DFT results

r²SCAN gives orthorhombic CuBiF$_4$ (Cmmm) a volume of 15.2 Å³/atom. LDA gives hexagonal ordered TiSi$_{0.5}$Ge$_{0.5}$ (P-6m2) a volume of 16.5 Å³/atom. MEAM (force field) gives B2 PdAl a volume of 13.2 Å³/atom. LDA gives rock-salt indium nitride (Fm-3m) a volume of 12.2 Å³/atom. In the lab, InN (P63mc) shows a volume of 15.39 Å³/atom (diffraction). MACE-MPA-0 (machine-learned potential) predicts that Ag9CuIn2Sn4 (Cm) has a volume of 20.2 Å³/atom. PBEsol predicts that rock-salt scandium nitride (Fm-3m) has a volume of 11.1 Å³/atom. In the lab, it shows a volume of 10.94 Å³/atom (diffraction). PBE+D3 predicts that hexagonal ordered Mg$_{0.5}$Zn$_{0.5}$Se (P6$_3$mc) has a volume of 24.3 Å³/atom. SevenNet-l3i5 (machine-learned potential) predicts that HfTiO4 (I-4m2) has a volume of 13.0 Å³/atom. PBE predicts that orthorhombic Au$_2$GeP$_2$ (Cmcm) has a volume of 20.2 Å³/atom. PBEsol predicts that chromium gallium carbide MAX phase has a volume of 10.8 Å³/atom. TPSS gives MgCd2PAs (P3m1) a volume of 21.6 Å³/atom. PBEsol predicts that tetragonal ordered AlSb$_{0.5}$As$_{0.5}$ (P-4m2) (under 4 GPa pressure) has a volume of 24.5 Å³/atom. MACE-MPA-0 (machine-learned potential) gives TaSbO5 (Pm) (remark: doubtful) a volume of 14.2 Å³/atom. MACE-MPA-0 (machine-learned potential) predicts that In3GaN4 (Pm) has a volume of 14.9 Å³/atom. PBE+D3(BJ) gives monoclinic W$_3$MoSe$_2$Te$_6$ (Pm) ((001) biaxial strain, ε = +1%) a volume of 23.7 Å³/atom. GFN1-xTB (tight binding) gives monoclinic PdNi$_3$Si$_4$ (Pm) (remark: doubtful: it relaxed to a cell whose proportions differ from the given one's by over 8%) a volume of 14.4 Å³/atom.